r²SCAN predicts that Ta2O5 (space group Pmm2) (-1% biaxial strain in the (001) plane) has an atomic volume of 12 Å³/atom. As measured, unstrained Ta2O5 (Pmmm) has a volume of 12.73 Å³/atom (diffraction). GGA-PBEsol predicts that PdNi₃Si₄ (space group #6) ((001) biaxial strain, ε = +1.5%) has an atomic volume of 13 Å³/atom.